DFT results

* LiCu3 in I4/mmm, neutral Cu vacancy (site 2 of 2), 32-atom cell, Li-rich: r2SCAN formation energy 0.95 eV
* alpha-quartz GeO2 in P3221: PBEsol volume 13.6 Å³/atom; vs expt.: volume = 13.53 Å³/atom (diffraction)
* hexagonal TiWCS in No. 187, Mo(W) defect, 1/8 substitution: PBE density of states within about 0.4 eV of the Fermi level 0.439 states/eV per atom
* CaLaCu4Ge4 in C2/m, (010) surface, 8.4 Å film: optB88-vdW density of states within about 0.2 eV of the Fermi level 0.441 states/eV per atom
* orthorhombic Te6O11Br2 in No. 63: HSE06+D3(BJ)-ATM calculated widest gap near the Fermi level 3.612 eV, calculated gap between filled and empty levels 3.612 eV
* 2H-WSSe in No. 186, 2D sheet, 3-layer: r²SCAN+D3(BJ) mean distance to the nearest neighbour 2.450 Å, height between the outermost atoms 15.99 Å, mean spacing of the layers 6.383 Å
* rhombohedral Hf3O in No. 167, Se(O) defect, 1/8 substitution: PBE (remark: doubtful) substitution energy 5.14 eV
* wurtzite AlP(11-20) surface in No. 186, 3.9-Å-thick slab: PBEsol electron affinity 3.86 eV
* cubic Y3TlP4 in No. 221, neutral v(P) defect (next to 6 Y), cell size N_atoms = 32: revTPSS density of states within about 0.4 eV of the Fermi level 0.318 states/eV per atom
* monoclinic TaW6(001) surface in No. 12, 7.0-Å-thick slab: LDA density of states within about 0.2 eV of the Fermi level 0.788 states/eV per atom
* HfTiSe4 in Pc: HSEsol (remark: doubtful: the step to a band edge, which was taken from another method's bands, may not hold here) calculated band gap 0.55 eV
* orthorhombic CdHgS2 in No. 25, As(S) defect (site 2 of 6), 8.33% As doping: PBE lattice constant a 4.213 Å, lattice constant b 4.191 Å, lattice constant c 18.21 Å, mean distance from the doped site to its 4 nearest neighbours 2.618 Å, change in volume per atom 0.925 %
* Sr3Sn2O7 in Cmcm, Nb substituting for Sn, 1 in 4: HSE06 calculated widest gap near the Fermi level 3.366 eV, calculated gap between filled and empty levels 0.312 eV, net spin moment of the cell 0.992 μB, largest spin moment on one atom 0.752 μB
* CdTe, thin (110)-oriented layer, with a thickness of about 9 Å: r2SCAN electron affinity 3.62 eV
* tetragonal Na3PSe4(100) surface in No. 114, 14.7-Å-thick slab: PBE calculated smallest direct gap 1.365 eV
* tetragonal CuCd2GaS4 in No. 121, Mg(Cu) defect, 1/5 substitution: optB86b-vdW (remark: doubtful: it includes the strain energy of another functional's geometry) substitution energy -1.16 eV
* monoclinic Mn2V2O7 in No. 12: LDA shear modulus (Hill average) 47.47 GPa, Young's modulus (Hill average) 128.1 GPa, largest spin moment on one atom 3.518 μB, Poisson's ratio (Hill average) 0.349, longitudinal speed of sound in a polycrystal 6.952 km/s, transverse speed of sound in a polycrystal 3.346 km/s; vs expt.: Mn2V2O7 (alpha, triclinic, P-1): ordered moment = 5.19 μB (single crystal, for Mn, 4 K, single-crystal neutron diffraction refinement)
* trigonal MgCdZnO3(11-20) surface in No. 156, 4.7-Å-thick slab: LDA ionization energy 5.72 eV
* Ta2NbC3 in Immm, (010) surface, 6.7 Å film: PBE mean distance to the nearest neighbour 2.165 Å, distance between the film's outermost nuclei 4.693 Å, shortest distance between two atoms 2.087 Å
* tetragonal MoGeSi in No. 107, Nb(Mo) defect, 1/9 substitution: PBEsol substitution energy -0.11 eV
* monoclinic Ga2O3(100) surface, 6.0-Å-thick slab: PBEsol+D3(BJ) ionization energy 7.08 eV
* orthorhombic GaAl2PAs2 in No. 44: PBE volume 22.6 Å³/atom
* Sn2Pt2Se7S, 2D sheet: revPBE (remark: doubtful) ionization energy 5.38 eV
* trigonal PtS2 in No. 164, 2D sheet, 4-layer: PBE ionization energy 5.29 eV
* trigonal CdHgSTe in No. 156, neutral v(Cd) defect, +0.8% biaxial epitaxial strain on (0001) (ordered-phase indexing), 36-atom simulation cell: SCAN (remark: doubtful) net spin moment of the cell 0.376 μB, largest spin moment on one atom 0.076 μB
* cubic Ag2O in Pn-3m, (111) surface, 8.3 Å film: PET-MAD-S 1.6 (machine-learned potential) surface energy 0.66 J/m2
* Sr2TiSnO6 in I4/m, Ag substituting for Sr, 1 in 8: PBE substitution energy 7.51 eV
* trigonal Ga3AlN2As2 in No. 156, neutral As(i) defect, cell size N_atoms = 32: PBE density of states within about 0.4 eV of the Fermi level 0.177 states/eV per atom
* Ru3Sb in Pm-3m, neutral Ru-on-Sb antisite, 32-atom cell, Sb-rich: r²SCAN+rVV10 (remark: doubtful: it includes the strain energy of another functional's geometry) formation energy -2.12 eV
* rhombohedral GaAl4P5(11-20) surface in No. 160, 3.9-Å-thick slab: SCAN ionization energy 6.22 eV
* PtSb, thin (10-10)-oriented layer, ca. 11 Å thick, outermost antimony exchanged for lead: revPBE work function 3.50 eV
* orthorhombic GeSiO4(110) surface in No. 20, 10.2-Å-thick slab: HSE06@PBE calculated band gap 5.83 eV